In experiments on OsSi (P213), the volume is 13.22 Å³/atom (diffraction). PET-OMAD-S (machine-learned potential) predicts that OsSi (Pm-3m) has an average volume per atom of 12.6 Å³ per atom.
Tersoff (force field) predicts that GeSi3 (P3m1) (-0.8% biaxial strain in the (0001) plane) has an average volume per atom of 20.4 Å³ per atom.
PBEsol gives cubic rubidium hexabromostannate an average volume per atom of 33.3 Å³ per atom.
When Cs2TeCl6 (Fm-3m) is measured, the volume is 31.65 Å³/atom (diffraction). PBEsol predicts that vacancy-ordered double perovskite cesium tellurium chloride has an average volume per atom of 31.6 Å³ per atom.
r2SCAN predicts that VTaCN (P-6m2) has an average volume per atom of 11.6 Å³ per atom.
In experiments on Li5Sn2 (R-3m), the volume is 18.37 Å³/atom (diffraction). PET-OMat-S (machine-learned potential) predicts that Li5Sn2 (R-3m) has an average volume per atom of 18.1 Å³ per atom.
MACE-MPA-0 (machine-learned potential) predicts that AlBAs2 (P-4m2) has an average volume per atom of 18.6 Å³ per atom.
When ZnS (F-43m) at ambient pressure is measured, the volume is 19.78 Å³/atom (diffraction). Stillinger-Weber (force field) predicts that zinc-blende ZnS (F-43m) (at 6 GPa) has an average volume per atom of 18.8 Å³ per atom.
PBEsol gives Nb3W (Fm-3m) an average volume per atom of 16.9 Å³ per atom.
MS2 gives AlGaP2 (P-4m2) an average volume per atom of 20.6 Å³ per atom.
PET-OMat-S (machine-learned potential) gives CsCl-type IrAl an average volume per atom of 13.7 Å³ per atom.
In experiments on unstrained GaP (F-43m), the volume is 20.24 Å³/atom (diffraction). GFN1-xTB (tight binding) gives zinc-blende GaP (F-43m) (+1.6% biaxial strain in the (001) plane) an average volume per atom of 22.9 Å³ per atom.
Measurements on Pt3Sn (Pm-3m) at ambient pressure find a volume of 16.00 Å³/atom (diffraction). PBEsol gives L12 Pt3Sn (at 6 GPa) an average volume per atom of 15.7 Å³ per atom.
Experiment gives CaC2 (P-1) at ambient pressure a volume of 16.32 Å³/atom (diffraction). RPBE gives tetragonal calcium carbide (at 15 GPa) an average volume per atom of 13.8 Å³ per atom.
MS2 gives CdHgS2 (P-4m2) an average volume per atom of 25.7 Å³ per atom.
PBE predicts that zinc-blende aluminum phosphide (+3% biaxial strain in the (001) plane) has an average volume per atom of 21.5 Å³ per atom.
When CaF2 (Fm-3m) at ambient pressure is measured, the volume is 13.59 Å³/atom (298 K, diffraction). LDA gives fluorite calcium fluoride (at 10 GPa) an average volume per atom of 11.7 Å³ per atom.
r2SCAN predicts that HfZn3 (Fm-3m) has an average volume per atom of 15.7 Å³ per atom.
When Zr (Im-3m) is measured, the volume is 23.72 Å³/atom (diffraction). LDA gives Zr (Fm-3m) an average volume per atom of 21.6 Å³ per atom.
When CdS (F-43m) is measured, the volume is 24.81 Å³/atom (diffraction). PET-OMAD-S (machine-learned potential) gives cubic cadmium sulfide (F-43m) an average volume per atom of 24.7 Å³ per atom.
Experiment gives CdSe (P63mc) at ambient pressure a volume of 28.05 Å³/atom (diffraction). PBEsol predicts that wurtzite cadmium selenide (at 1 GPa) has an average volume per atom of 27.7 Å³ per atom.
PBE+D3(BJ) gives CdCl2-type cadmium bromide an average volume per atom of 29.0 Å³ per atom.
In experiments on unstrained LaSe (Fm-3m), the volume is 27.65 Å³/atom (diffraction). PBE gives rock-salt lanthanum monoselenide (Fm-3m) (+1.5% biaxial strain in the (001) plane) an average volume per atom of 29.2 Å³ per atom.
Experimentally, unstrained C (Fd-3m) has a volume of 5.67 Å³/atom (293 K, diffraction). LDA predicts that C (Fd-3m) (-1% biaxial strain in the (001) plane) has an average volume per atom of 5.4 Å³ per atom.
LAK gives InGa3As4 (P-4m2) an average volume per atom of 25.4 Å³ per atom.
PET-OMAD-S+D3(BJ) (machine-learned potential) gives B3 beryllium selenide (-0.75% uniaxial strain along [111]) an average volume per atom of 16.3 Å³ per atom.
PET-OMAD-S (machine-learned potential) gives CaMg2SbAs (P-3m1) (2 + 2 superlattice) an average volume per atom of 25.3 Å³ per atom.
MACE-MPA-0 (machine-learned potential) predicts that B2PSb (R3m) has an average volume per atom of 15.1 Å³ per atom.
r²SCAN+D3(BJ) predicts that InGaAlP3 (P3m1) (+1.6% uniaxial strain along [0001]) has an average volume per atom of 22.1 Å³ per atom.
In experiments on Hf (P63/mmc), the volume is 22.38 Å³/atom (diffraction). PBEsol gives hcp hafnium (P63/mmc) an average volume per atom of 21.5 Å³ per atom.
optB88-vdW gives half-Heusler ScPdSb (at 6 GPa) an average volume per atom of 20.7 Å³ per atom.
Experiment gives VB2 (P6/mmm) at ambient pressure a volume of 7.82 Å³/atom (diffraction). PBE predicts that hexagonal vanadium diboride (at 15 GPa) has an average volume per atom of 7.5 Å³ per atom.